First-principles data

Crystal  Space group  System  Functional  Remark  Result  measured
CuGaTeS  Cc  -  HSE  -  theoretical E<sub>g</sub>^dir 1.707 eV  -
WMo3S4Se2Te2  P3m1  P3m1 order with 0% unlike pairs  PET-OMat-S+D3(BJ) (machine-learned potential)  -  atomic volume 20 Å³/atom  -
Ba2SrCdTe4  P2/m  -  PET-OMat-S (machine-learned potential)  without LO-TO splitting  highest Γ-point phonon frequency 132 cm^-1  -
InGaAlTe<sub>4</sub>  P-4, no. 81  P-4 chemical order, 67% hetero-pairs  HSE  -  theoretical energy band gap 0.0 eV  -
tetragonal Nb2CoIrCu8  #115  fixed Nb2CoIrNi8 cell  r²SCAN  -  mean distance to the closest neighbouring atom 2.446 Å; average distance from the Cu site to its 6 nearest neighbors 2.330 Å  -
CrMn<sub>3</sub>Ni<sub>2</sub>  Amm2, no. 38  +1.6% (001) biaxial strain  r²SCAN  -  lattice parameter a 4.092 Å; length of lattice vector b 2.454 Å; lattice constant c 12.80 Å; volumetric mass density 8.632 g/cm^3; mean distance to the closest neighbouring atom 2.435 Å; minimum distance from Mn to its nearest neighbors 2.407 Å  -
Ta<sub>2</sub>W<sub>5</sub>  R-3m, no. 166  -  EAM (force field)  -  atomic volume 16 Å³/atom  -
Hf<sub>2</sub>Zr<sub>2</sub>O  P4/mmm, no. 123  -  GGA-PBEsol  -  compression modulus 143 GPa  -
chalcopyrite copper gallium telluride  -  +1% uniaxial deformation along [110]  r²SCAN  -  atomic volume 27 Å³/atom  -
MoW<sub>3</sub>NiSi<sub>7</sub>  Pmm2, no. 25  -  GGA-PBEsol  -  atomic volume 15 Å³/atom  -
InSnSb  P6<sub>3</sub>mc, no. 186  -  r²SCAN  -  ΔH<sub>f</sub> 0.0 eV per atom  -
UCu2F6  P321  -  GGA-PBEsol  -  volumetric mass density 7.222 g/cm^3; mean distance to the closest neighbouring atom 2.213 Å; lattice parameter a 5.844 Å; lattice constant c 3.724 Å; average distance from the Cu site to its 6 nearest neighbors 2.230 Å  -
hcp manganese metal  -  HCP input structure, pressure 10 GPa  HSE  -  density of states within about 0.2 eV of the Fermi energy 0.838 states/eV per atom  -
WCr<sub>2</sub>PtC  P4/mmm, no. 123  -  r²SCAN  -  volumetric mass density 12.96 g/cm^3; mean distance to the closest neighbouring atom 2.148 Å; lattice parameter a 3.943 Å; lattice constant c 4.077 Å; average distance from the C site to its 6 nearest neighbors 1.994 Å  -
HfLi<sub>4</sub>Zn  F-43m, no. 216  -  OFR2  -  density of states within about 0.2 eV of the Fermi energy 0.357 states/eV per atom  -
C<sub>8</sub>H<sub>10</sub>N<sub>2</sub>  P2<sub>1</sub>/c, no. 14  -  PET-MAD-S 1.6+D3(BJ) (machine-learned potential)  -  atomic volume 9 Å³/atom  volume = 9.35 Å³/atom (295 K, diffraction)